DFT results

[PET-OMat-S (machine-learned potential)] rock salt scandium monosulfide (space group Fm-3m, #225), point defect Y_Sc, sublattice concentration 1/27: energy of substitution = -0.1 eV
[r2SCAN] NaAg3ZrS4 (space group P-43m): mean atomic volume = 25 Å^3/atom
[HSE06] distrontium cuprate (space group Immm, #71), vanadium-for-strontium substitution, sublattice concentration 1/10: total magnetic moment per cell = 0.000 μ_B, largest local spin magnetic moment μ_spin = 0.624 μ_B
[HSE06] ThTlAuSe3 (space group Cmcm): median optical transition energy E_med = 4.782 eV
[r2SCAN] CoPt2Rh6 (space group C2/m, #12), (100) slab, 5.4-Å-thick slab: mean NN distance = 2.595 Å, slab thickness between the outermost nuclei = 4.559 Å, minimum nearest-neighbour distance = 2.530 Å
[PBEsol] CdCu2Se2SiTe2 (space group C2, #5), point defect Bi_Si, sublattice concentration 1/5 (remark: doubtful: the moment doesn't fit the electron count, so bands are partly filled on this k-mesh): theoretical width of the largest electronic gap close to EF = 0.420 eV, theoretical gap between the highest occupied and lowest unoccupied levels = 0.000 eV
[PBEsol] Zr5Te6 (space group P-3m1), Pb substituting for Zr (site 4 of 4), 1 in 15: energy of substitution = 2.5 eV
[HSE06+D3(BJ)] AlBN2 (space group Imm2), substitutional Zn impurity at the B site (site 1 of 3), 25% Zn doping: theoretical gap between the highest occupied and lowest unoccupied levels = 0.000 eV
[HSE06] AgPtSr4 (space group P4/mmm, #123), point defect Cd_Ag, sublattice concentration 1/4: electronic DOS in a window of about ±0.4 eV centered on the Fermi energy = 0.577 states/eV per atom
[r2SCAN] triclinic copper(II) tungstate (space group P-1, #2) (remark: not the ground state): largest local spin magnetic moment μ_spin = 0.705 μ_B; vs measured: ordered moment 0.67 μB (for Cu)
[r2SCAN] WNi2 (space group P6/mmm), (10-10) surface, 3.5 Å film: electronic DOS in a window of about ±0.2 eV centered on the Fermi energy = 0.870 states/eV per atom, DOS spin polarization near EF = -36.84 %, largest local spin magnetic moment μ_spin = 0.744 μ_B
[HISS] Pt4S3Se5, point defect v_Se⁰ (site 3 of 5) in a sheet, supercell of 36 atoms: theoretical width of the largest electronic gap close to EF = 0.961 eV, theoretical gap between the highest occupied and lowest unoccupied levels = 0.961 eV
[optB88-vdW] CuPt7 (space group Fm-3m, #225): electronic DOS in a window of about ±0.4 eV centered on the Fermi energy = 1.182 states/eV per atom
[WC] TiAu2 (space group I4/mmm): theoretical energy gap = 0.0 eV
[r2SCAN+SOC] La4In3 (space group R-3), (11-20) surface, 14.6 Å film: theoretical energy gap = 0.0 eV
[HSE06] CaHf2O6Pb (space group Imm2, #44), point defect Ca_Pb⁰, supercell of 40 atoms: theoretical width of the largest electronic gap close to EF = 4.716 eV, theoretical gap between the highest occupied and lowest unoccupied levels = 4.716 eV
[r2SCAN] germanium(IV) sulfide (space group I-42d, #122), point defect Na_Ge, sublattice concentration 1/10: ⟨d⟩ from the doped site to its 4 NNs = 2.859 Å, ΔV/V (per-atom volumes) = 2.899 %
[LDA] AlIn2N3 (space group I-4m2, #119), (100) slab, 5.1-Å-thick slab: ionisation energy = 5.3 eV
[DSH] Pt2Si2TiZr (space group P-4m2, #115), point defect Pt_Ti⁰, supercell of 48 atoms: theoretical width of the largest electronic gap close to EF = 0.488 eV, theoretical gap between the highest occupied and lowest unoccupied levels = 0.373 eV
[SCAN] AlAs3BGa (space group Imm2, #44), (100) slab, 11.3-Å-thick slab (remark: doubtful: it includes the strain energy of another functional's geometry): surface energy γ = 0.7 J m-2
[MS-B86bl] Cu2Ni (space group P-3m1, #164), (0001) slab, 12.2-Å-thick slab: surface energy γ = 1.5 J m-2
[PET-OMAD-S (machine-learned potential)] Ga5RhZr3 (space group P31m, #157), point defect Ga_Zr⁰, 27-atom host supercell, chemical potentials taken from the elemental phases: ΔEf = 1.8 eV
[r2SCAN] AlHfMn4 (space group F-43m, #216) (remark: doubtful): largest local spin magnetic moment μ_spin = 1.038 μ_B
[HISS] neptunyl(VI) fluoride (space group R-3m, #166), ultrathin sheet, 2L: CBM depth below vacuum = 5.6 eV